crystal & symmetry & system & experiment & theory & lowest optical-branch frequency at the BZ center (negative for an imaginary mode) [1/cm] & average high-frequency dielectric constant & directionally averaged long-wavelength refractive index & n$_e$ − n$_o$ \\
\hline
calcite-type InBO3 & R-3c & -1.5% biaxial strain in the (0001) plane, other dimensions held & unstrained InBO3 (R-3c): refractive index = 1.7756 (at 589.3 nm, along c, minimum-deviation prism) & GGA-PBEsol & 140.0 & 3.632 & 1.906 & -0.117 \\